Computed values

With r2SCAN, we obtain for Ta₄N₅ (space group #87) a N(E) within ~0.2 eV of E_F of 0.163 states/eV per atom.
With SG4, we obtain for Mg2PtGaO6 (space group R3) a mean atomic volume of 10.2 Å^3/atom.
Calculations on beta1-K₂UF₆ with LDA+U yield a mean atomic volume of 14.3 Å^3/atom. Experiment gives it a volume of 15.49 Å³/atom (diffraction).
With TASK, we obtain for SiO₂ (space group #182) (-1.6% uniaxial strain along [11-20]) an electron band mass of 0.59 m_0. In experiments on SiO2 (amorphous), the electron mass is 0.5 m_e (film, tunnelling effective mass, thermally grown thin oxide, Fowler-Nordheim tunnelling).
With PET-OMat-S (machine-learned potential), we obtain for BaPb₃S₄ (space group #65) a wavenumber of the lowest-lying optical phonon at the Brillouin zone centre (negative if imaginary) of -70.29 cm⁻¹.
With MACE-MPA-0 (machine-learned potential), we obtain for MgAu₄As₂ (space group #136) an E_form of -0.01 eV per atom.
With mBJ, we obtain for SnGe4Te5 (space group Cm) (-2% uniaxial strain along [100]) (remark: doubtful) an electron band mass of 0.08 m_0.
Calculations on ZrNbSe₃Te (space group #6) with HSE06 yield a N(E) within ~0.4 eV of E_F of 0.411 states/eV per atom.
Calculations on U₂W (space group #139) with HSE06 yield a N(E) within ~0.2 eV of E_F of 1.488 states/eV per atom and a Fermi-surface average of v_F of 3.215 10⁵ m/s.
With r2SCAN, we obtain for W₂Pd₂AgAu (space group #74) (at 12 GPa) a distance from Au to its farthest first-shell neighbor of 2.877 angstrom and a change in cell volume of -5.191 %.
Calculations on Bi₂Sb₂STe₅ (space group #160) (+2% uniaxial strain along [11-20], other dimensions held) with rev-vdW-DF2 (remark: doubtful: the gap is so narrow that the bands may be inverted) yield an orientationally averaged effective hole mass (harmonic average) of 0.206 m_0.
With PBEsol+DMFT, we obtain for Fe6PtPd (space group Cm) a highest long-lived on-site d-electron moment in the paramagnetic (PM) phase of 2.098 Bohr magnetons and a largest instantaneous d-electron local moment of 2.541 Bohr magnetons.
Calculations on Ti₅Cu₄Al (space group #123) with PBEsol yield a N(E) within ~0.2 eV of E_F of 1.183 states/eV per atom.
Calculations on Si₅Ge₆C (space group #6) with r2SCAN yield a N(E) within ~0.4 eV of E_F of 0.054 states/eV per atom.
Calculations on Bi2SbS2 (space group C2/m) (+3% biaxial strain in the (001) plane) with PBEsol yield a N(E) within ~0.2 eV of E_F of 0.071 states/eV per atom, a strain energy per atom of 6.968 meV atom⁻¹ and an average of the two in-plane principal stresses (tension taken as positive) of 1.435 GPa.
Calculations on Li2TlAsS4 (space group I-42m) (+1.5% biaxial strain in the (100) plane) with TASK yield a median of the energy distribution of optical transitions of 7.081 eV.
With SCAN+rVV10, we obtain for Nb₂MoCo (space group #123) a mean atomic volume of 15.5 Å^3/atom.
Calculations on CdGeO3 (space group R-3c) with TASK yield an E_onset (α = 10 μm⁻¹) of 4.585 eV, a reflectivity R(λ = 589 nm) of 10.56 %, a refractive index n (λ = 589 nm) of 1.963, an imaginary refractive index (589 nm) of 0.000, a refractive index n (λ = 193 nm) of 2.178 and an imaginary refractive index (193 nm) of 0.413.
With r2SCAN, we obtain for Sb₃Cl₁₄Br (space group #87) a mean atomic volume of 30.0 Å^3/atom.
Calculations on D022 NbAl3 (space group I4/mmm) (+1% biaxial strain in the (110) plane) with PBEsol yield a mean atomic volume of 15.9 Å^3/atom.
Calculations on NaGaCl₃Br (space group #1) (on the lattice of AgGaCl3Br) with DD-PBE0 yield a calculated smallest direct gap of 7.423 eV.
Calculations on CrPd₉Au₂ (space group #139) with TM yield a calculated energy band gap of 0.00 eV.
Calculations on ZrSn₂S₆ (space group #162) with vdW-DF2 yield a compression modulus of 28 GPa.
With MS-B86bl, we obtain for MoSnS2Se2 (space group R3m) (at 3 GPa) a N(E) within ~0.2 eV of E_F of 0.146 states/eV per atom.